Simulation summary

* VCl3 (space group #148): PBE0 local spin moment on V 1.75 μB
* zircon-type GdVO4: GGA-PBEsol bulk modulus K 132 GPa [experiment: bulk modulus 114.6 GPa (powder, ultrasonic measurements)]
* diamond (C): revPBE calculated band gap Eg 4.1 eV [experiment: band gap 5.48 eV (diamond, CVD)]
* La4FeSb2Se10 (space group Pbcm): HSEsol E_form -1.5 eV atom⁻¹
* spinel CdCr2S4 (space group #227): LAK local spin moment on Cr 2.85 μB [experiment: ordered moment 3 μB (normal cubic spinel, single crystal, for Cr, 2 K, SQUID magnetometry)]
* TmNi2B2C (space group #139): r²SCAN+D4 E_form -0.6 eV atom⁻¹
* Cs2CdGe3Se8 (space group #19): BLYP (remark: it relaxed far from the starting structure) length of lattice vector a 8.107 angstrom, unit-cell parameter b 14.781 angstrom, lattice constant c 18.681 angstrom [experiment: a = 7.705, b = 12.682, c = 17.821 Å (293 K, diffraction, on the paper's own axes)]
* Ni3P (space group #82): r²SCAN+D3 net magnetization 0.0 μB per atom
* C15 LaPt2 (space group Fd-3m): rVV10 E_form -1.1 eV atom⁻¹
* Nd10OSe14 (space group #142): PBE+D3 length of lattice vector a 15.565 angstrom, lattice constant c 20.586 angstrom [experiment: a = 15.598, c = 20.629 Å (293 K, diffraction)]
* YbP (space group Fm-3m): r²SCAN local spin moment on Yb 0.62 μB [experiment: ordered moment 0.79 μB (for Yb)]
* B1 CsH: PET-OMat (a learned potential that was trained on PBE), at its own relaxed structure and not DFT's E_form -0.2 eV atom⁻¹ [experiment: formation enthalpy -49.91 kJ/mol]
* CaMgSi2O6 diopside: revPBE+D3 static relative permittivity 8 [experiment: static permittivity 10 (diopside)]
* rocksalt BaSe: r²SCAN+rVV10 E_form -2.4 eV atom⁻¹ [experiment: formation enthalpy -89 kcal/mol, or -1.93 eV/atom (298.15 K)]
* orthorhombic SiS2: LAK E_form -0.8 eV atom⁻¹ [experiment: formation enthalpy -250 kJ/mol (298 K, thermochemical tables)]
* CeRu2Si2 (space group #139): revPBE+D3 length of lattice vector a 4.140 angstrom, lattice constant c 9.513 angstrom [experiment: a = 4.19, c = 9.78 Å]
* marcasite-type OsAs2: r²SCAN, corrected for spin-orbit coupling E_form -0.3 eV atom⁻¹
* Eu3In2P4 (space group Pnnm): r²SCANh local spin moment on Eu 6.88 μB
* MnWO4 (space group P2/c), on the r2SCAN+U structure: PBE0 calculated band gap Eg 4.1 eV
* ZnSO4·7H2O (space group #19): vdW-DF2 bulk modulus K 26 GPa
* berthierite (FeSb2S4) (space group #62): rVV10 average volume per atom 21 Å3/atom [experiment: volume 21.65 Å³/atom (diffraction)]
* ZnBr2 (space group #142): r²SCANh calculated minimum vertical gap between the valence and conduction bands 4.69 eV
* A15-type V3Ge: vdW-DF-cx local spin moment on V 0.00 μB
* LaRh (space group #63): GGA-PBE average volume per atom 24 Å3/atom